Computed values

Compound  Space group  Case  experiment  Method  Volume per atom [Å³ per atom]
calcium gold copper phosphide (Ca2AuCuP2)  P-6m2  +0.5% biaxial strain in the (10-10) plane  -  PBEsol  19
skutterudite IrSb3  -  -  volume 24.73 Å³/atom (diffraction)  r2SCAN  25
ordered Sn0.125Ge0.25Si0.625  I-42m  -  -  PBEsol  22
Ga3SiCN3  Pm  -  -  PBEsol  11
Al4NP2As  P-4m2  -  -  r2SCAN  18
Heusler Co2FeGe  Fm-3m  -  -  LDA  11
InGeSb2  R-3m  -  -  BEEF-vdW  28
strontium arsenide (Sr4As)  Pm-3m  -  -  HSE06  48